Computed values

BaSrCaPbSe4 [#2], P2/m order | DFT-PBEsol (remark: doubtful: it relaxed to a cell whose proportions differ from the given one's by over 8%) | volume: 29.8 Å³/atom
α-PbO2-type GeO2 [Pbcn] | PET-OMat-S (machine-learned potential) | volume: 9.5 Å³/atom [experimental value: GeO2 (P42/mnm): volume 9.20 Å³/atom (diffraction)]
intermetallic Ta5WMo4 [#123] | DFT-r2SCAN | volume: 16.7 Å³/atom
intermetallic CoNiAl [#156] | PET-OMat-S (machine-learned potential) | volume: 12.1 Å³/atom